Simulation summary

According to DFT (PBE), SrCaSTe (space group R3m) has an a of 4.384 angstrom, a lattice constant c of 21.72 angstrom, a calculated density of 3.960 g/cm3, an average nearest-neighbour interatomic distance of 3.038 angstrom, a minimum first-shell coordination distance d_min of S of 2.975 angstrom and a maximum first-shell bond length around sulfur of 3.053 angstrom. According to DFT (PBEsol), C14 TiMn2 (-3% uniaxial strain along [1-100]) has an a of 4.591 angstrom, a lattice constant c of 7.764 angstrom, a calculated density of 7.226 g/cm3, an average nearest-neighbour interatomic distance of 2.389 angstrom, a minimum first-shell coordination distance d_min of Ti of 2.648 angstrom and a maximum first-shell bond length around titanium of 2.898 angstrom. Measurements on unstrained TiMn2 (C14, P63/mmc) find a = 4.825, c = 7.917 Å. At the DFT (PBEsol) level, tetragonal RhCuAl2 (space group P4/mmm) (+2% biaxial strain in the (001) plane) shows an a of 3.031 angstrom, a lattice constant c of 5.807 angstrom, a calculated density of 6.862 g/cm3, an average nearest-neighbour interatomic distance of 2.587 angstrom, a minimum first-shell coordination distance d_min of Al of 2.585 angstrom and a maximum first-shell bond length around aluminum of 2.592 angstrom. At the DFT (PBE) level, rhombohedral bismuth ferrite (at 10 GPa) shows an a of 5.534 angstrom, a lattice constant c of 13.36 angstrom, a calculated density of 8.800 g/cm3, an average nearest-neighbour interatomic distance of 2.020 angstrom, a minimum first-shell coordination distance d_min of O of 1.942 angstrom and a maximum first-shell bond length around oxygen of 2.396 angstrom. Experimentally, BiFeO3 (rhombohedral R3c) at ambient pressure has a density of 8.33 g/cm³ (powder, X-ray density, XRD Rietveld). Experimentally, BiFeO3 (trigonal, R3c) at ambient pressure has a = 5.588, c = 13.867 Å. According to r2SCAN meta-GGA, monoclinic Nb2Se3 (space group P21/m) (-0.5% biaxial strain in the (001) plane) has an a of 6.567 angstrom, a b of 3.452 angstrom, a lattice constant c of 9.299 angstrom, a calculated density of 6.859 g/cm3, an average nearest-neighbour interatomic distance of 2.576 angstrom and a minimum first-shell coordination distance d_min of Nb of 2.513 angstrom. Experiment gives Nb2Se3 (P21/m) a = 6.503, b = 3.434, c = 9.215 Å (diffraction, on the paper's own axes). Experiment gives unstrained Nb2Se3 (Mo2S3 type, P21/m) a density of 7.012 g/cm³ (X-ray density, X-ray diffraction). According to DFT (PBEsol), monoclinic Li2MnO2F (space group Cc) has an a of 5.062 angstrom, a b of 8.741 angstrom, a lattice constant c of 5.053 angstrom, a calculated density of 3.799 g/cm3, an average nearest-neighbour interatomic distance of 1.938 angstrom and a lattice parameter β (conventional cell) of 110.5 °. At the r2SCAN meta-GGA level, Hf3Nb3Al2C4 (space group P3m1) (at 6 GPa) shows an a of 3.185 angstrom, a lattice constant c of 18.93 angstrom, a calculated density of 9.150 g/cm3, an average nearest-neighbour interatomic distance of 2.312 angstrom, a minimum first-shell coordination distance d_min of Al of 2.823 angstrom and a maximum first-shell bond length around aluminum of 3.185 angstrom. At the r2SCAN meta-GGA level, Ag11CuSn4 (space group Fmm2) (-1.5% biaxial strain in the (010) plane) shows an a of 9.407 angstrom, a b of 12.12 angstrom, a lattice constant c of 10.25 angstrom, a calculated density of 9.811 g/cm3, an average nearest-neighbour interatomic distance of 2.876 angstrom and a minimum first-shell coordination distance d_min of Ag of 2.865 angstrom.